| Compound | Symmetry | Method | Remark | Theoretical bandgap [eV] | measured |
|---|---|---|---|---|---|
| AgIn(SeO3)2 | Pnma | HSE06 | - | 4.7 | - |
| Li5GaGe2O8 | P21 | HSE06 | - | 5.0 | - |
| BaEr2NiO5 | Immm | HSE06 | 4f levels left out | 3.7 | - |
| LaYBr6 | C2/m | HSE06 | - | 4.5 | - |
| Na3GdCl6 | R3 | HSE06 | - | 6.5 | - |
| Cs4Ce3ThTe8 | R-3m | HSE06 | - | 0.0 | - |
| Ba2GaSe4 | P21/c | HSE06 | - | 1.9 | band gap 1.63 eV (UV/vis/NIR diffuse reflectance) |
| BaLuSi4N7 | P63mc | HSE06 | - | 4.3 | - |
| CsCrN2 | Fd-3m | r²SCAN | - | 0.0 | - |
| BaYAgF6 | P-31c | HSE06 | - | 5.2 | - |
| TiVMo2O6 | R3 | HSE06 | - | 1.8 | - |
| Ca2Y3Si3O13 | P63/m | r²SCAN | - | 0.3 | - |
| Cs2NaGdAt6 | Fm-3m | HSE06 | - | 3.5 | - |
| CsYBeF6 | P21/m | HSE06 | - | 9.8 | - |
| CsCoNpS3 | Cmcm | HSE06 | HSE06's gap comes out well under the semilocal one, so its electrons may have settled in another state | 0.0 | - |
| C2H10GaN | C2/c | HSE06 | - | 6.4 | - |
| Rh2Pt5Cu2 | C2/m | HSE06 | - | 0.0 | - |
| MgIn2Sn6 | C2/m | r²SCAN | - | 0.0 | - |
| fluorcaphite (SrCa4(PO4)3F) | - | HSE06 | - | 7.5 | - |
| BaSrTi2OSe2F2 | I4mm | HSE06 | - | 0.5 | - |
| Sc2AuSe | Cmcm | r²SCAN | - | 0.0 | - |
| Cs3Sc2As3 | P21/m | HSE06 | - | 1.1 | - |
| YTaC2 | R-3m | HSE06 | - | 0.0 | - |
| CH10BN3 | I41/amd | HSE06 | - | 6.8 | - |